trigonal Ga2AlP3 [#156] (lattice fixed to that of Ga2AlAs3) was studied in DFT-PBEsol, where its average nearest-neighbor distance equals 2.453 Å and its average of the 4 shortest interatomic distances from the P site equals 2.455 Å.
monoclinic CrOCl [#13] was studied in rev-vdW-DF2 (remark: doubtful), where its hole effective mass mh* harmonically averaged over directions equals 2.229 mₑ.
Within DFT-PBE, orthorhombic ordered Ba0.5Sr0.5ZrO3 [#38] is found to have a ρ_calc of 5.630 g/cm3, an average nearest-neighbor distance of 2.234 Å, an a-axis length of 8.398 Å, a unit cell dimension b of 5.940 Å, a length of lattice vector c of 5.953 Å and an average of the 6 shortest interatomic distances from the Zr site of 2.102 Å.
Within DFT-PBEsol, TiO2-II [Pbcn] is found to have a me* of 1.94 mₑ. When TiO2 (anatase, I41/amd) is measured, the electron mass is 1 m_e (single crystal).
Within DFT-PBEsol, wurtzite LiBr is found to have a lowest zone-centre optic mode frequency (negative when imaginary) of 43.13 cm^-1, an average high-frequency dielectric constant of 2.845, a directionally averaged long-wavelength refractive index of 1.687 and a birefringence n∥ − n⊥ relative to the optic axis of 0.012. Experiment gives LiBr (Fm-3m) an electronic permittivity of 3.2 (square of refractive index). Experiment gives LiBr (NaCl type, Fm-3m) a refractive index of 1.784 (at 589 nm, 291 K).
triclinic Na4PbO4 [#2] was studied in PET-OMAD-S (machine-learned potential), where its cell volume per atom equals 15.7 Å³ per atom.
Within RPBE, trigonal MgSiNSb [#156] (under uniaxial strain of +2% in the [0001] direction) is found to have a ΔE vs. the undeformed cell of 2.065 meV per atom and a uniaxial stress (+ tensile, − compressive) of 1.538 GPa.
trigonal In2GaAs3 [#156] was studied in DFT-PBEsol (remark: without LO-TO splitting), where its highest-frequency Γ mode without LO–TO splitting equals 247 cm^-1.
monoclinic ordered Mg0.25Cd0.25Zn0.5Te [#6] was studied in PET-OMAD-S (machine-learned potential), where its VRH shear modulus G equals 16.34 GPa and its Hill Young's modulus EH equals 43.34 GPa.
Within DFT-PBEsol, hexagonal ordered ZnS0.5Se0.5 [#186] is found to have a calculated minimum direct band gap of 1.449 eV.
orthorhombic MgSiP2 [#33] was studied in DFT-PBEsol, where its cell volume per atom equals 20.8 Å³ per atom. In experiments on MgSiP2 (I-42d), the volume is 20.65 Å³/atom (diffraction).
tetragonal ordered Sr0.5Ca0.5RuO3 [#121] was studied in SevenNet-l3i5 (machine-learned potential) (remark: without LO-TO splitting), where its highest-frequency Γ mode without LO–TO splitting equals 561 cm^-1.
Within DFT-PBEsol, triclinic TaVMoO8 [#1] (P1 ordering, 80% unlike pairs) is found to have a ΔE relative to the Cm configuration of 2.687 meV per atom.
Within DFT-PBEsol, monoclinic ordered K0.5Na0.5CrSe2 [#12] (in the ferromagnetic phase) is found to have an enthalpy of formation of -0.78 eV per atom.
hexagonal MgSiN2 [#187] was studied in MACE-MPA-0 (machine-learned potential), where its enthalpy of formation equals -0.54 eV per atom.
Within DFT-PBE, Ga4PAs2Sb [Pmm2] (on the lattice of Al4PAs2Sb) is found to have an average nearest-neighbor distance of 2.461 Å and an average of the 4 shortest interatomic distances from the Ga site of 2.511 Å.
tetragonal NaMnRhF6 [#102] was studied in DFT (r2SCAN), where its maximum atom-resolved spin moment equals 4.590 μB.
Within DFT (r2SCAN), B2 PdMn [Pm-3m] (remark: not the ground state) is found to have a cell volume per atom of 15.0 Å³ per atom. In the lab, it shows a volume of 15.63 Å³/atom (diffraction).
Mn5Ga3 [P63/mcm] was studied in AM05, where its density of states N(E) averaged over approximately EF ± 0.4 eV equals 0.854 states/eV per atom, its spin polarization near EF equals -8.80 % and its maximum atom-resolved spin moment equals 3.120 μB.
Within DFT-PBEsol, monoclinic FeCrSi2 [#4] (under uniaxial strain of +3% in the [100] direction) is found to have a net spin moment of 0.03 μB/atom.
orthorhombic AgCu2Sn [#31] (ε_biax = +0.5% in the (001) plane) was studied in PBE+rVV10L, where its density of states N(E) averaged over approximately EF ± 0.2 eV equals 0.285 states/eV per atom.
Within DFT-PBEsol, monoclinic NiPdSi2 [#4] (ε_biax = +4.5% in the (100) plane) is found to have a calculated Eg of 0.00 eV.
Within DFT-PBEsol, monoclinic V2Co3Cu3 [#12] (under uniaxial strain of -1.5% in the [001] direction) is found to have a cell volume per atom of 11.0 Å³ per atom.
Within DFT (LDA), tetragonal Sr3MgFe2O6 [#123] is found to have a cell volume per atom of 12.5 Å³ per atom.
Within DFT-PBE, a two-dimensional (2D) nanosheet of ZrWS2Se2 is found to have a workfunction of 5.08 eV.
Within SevenNet-l3i5 (machine-learned potential), cubic CoPt [#221] is found to have an enthalpy of formation of 0.00 eV per atom. In experiments on CoPt (P4/mmm), the formation enthalpy is -25 kJ/mol (thermochemical compilation).
Si3Ge5 [Pmm2] (+0.75% biaxial strain in the (100) plane) was studied in DFT (r2SCAN), where its a-axis length equals 3.935 Å, its unit cell dimension b equals 7.951 Å, its length of lattice vector c equals 5.608 Å, its ρ_calc equals 4.234 g/cm3, its average nearest-neighbor distance equals 2.405 Å and its shortest Ge nearest-neighbour distance equals 2.410 Å.
Within SevenNet-0 (machine-learned potential), tetragonal Zn3S2Te [#119] (ε_biax = -1.5% in the (001) plane) (remark: without LO-TO splitting) is found to have a highest-frequency Γ mode without LO–TO splitting of 277 cm^-1.
orthorhombic NiInF5 [#63] was studied in PBE+U, where its maximum atom-resolved spin moment equals 1.860 μB.
Within DFT-PBEsol, trigonal ordered Sn0.25Ge0.5625Si0.1875 [#156] is found to have a cell volume per atom of 25.1 Å³ per atom.
Within DFT (LDA), ScAl3O6 [R3] is found to have a me* of 2.39 mₑ.
A two-dimensional (2D) nanosheet of In2S3 was studied in HSE06@PBE, where its calculated Eg equals 1.82 eV.